Calculated properties

| formula | space group | system | method | remark | volume [Å³ per atom] | experiment |
|---|---|---|---|---|---|---|
| WMoO6 | P4/mmm | - | LDA | - | 13.5 | - |
| monoclinic Ga2InBN4 | No. 8 | P = 5 GPa | PBEsol | - | 10.5 | - |
| rhombohedral ZnCdLi2F6 | No. 146 | (11-20)-plane biaxial strain: -1% | SevenNet-l3i5 (machine-learned potential) | - | 11.6 | - |
| paraelectric LiNbO3 | R-3c | +0.5% biaxial strain in the (11-20) plane | PET-OMat-S (machine-learned potential) | - | 11.1 | unstrained LiNbO3 (R-3c): volume = 10.29 Å³/atom (diffraction) |
| HfC | P63mc | -0.5% biaxial strain in the (0001) plane | revPBE | - | 16.1 | - |
| chalcopyrite MgSiN2 | - | - | SevenNet-l3i5 (machine-learned potential) | - | 10.8 | - |
| rock salt VN | No. 225 | - | PW91 | - | 8.8 | volume = 8.79 Å³/atom (diffraction) |
| LaCuOS | P4/nmm | - | PBE | - | 17.1 | volume = 17.00 Å³/atom (diffraction) |
| orthorhombic FeB4 | - | (010)-plane biaxial strain: +1.5% | PET-OMAD-S (machine-learned potential) | - | 7.2 | unstrained FeB4 (Pnnm): volume = 7.28 Å³/atom (diffraction) |
| PtNiSi2 | Pmn21 | - | PBE | - | 13.9 | - |
| tetragonal Au2Ti | No. 139 | (001)-plane biaxial strain: -0.8% | r2SCAN | - | 16.8 | unstrained Au2Ti (I4/mmm): volume = 16.74 Å³/atom (diffraction) |
| tetragonal Cu2MgSiTe4 | No. 82 | - | PET-OMat-S (machine-learned potential) | - | 28.4 | - |
| trigonal Al2O3 | No. 164 | - | MACE-MPA-0 (machine-learned potential) | - | 10.1 | Al2O3 (R-3c): volume = 8.48 Å³/atom (diffraction) |
| anti-Ruddlesden-Popper Sr4Sb2O | I4/mmm | - | PBEsol | - | 29.8 | - |
| orthorhombic Al3B5P8 | No. 25 | - | rev-vdW-DF2 | - | 18.5 | - |
| FeZnSSe | Cm | +1.6% biaxial strain in the (001) plane | CHGNet 0.3.0 (machine-learned potential) | doubtful | 22.0 | - |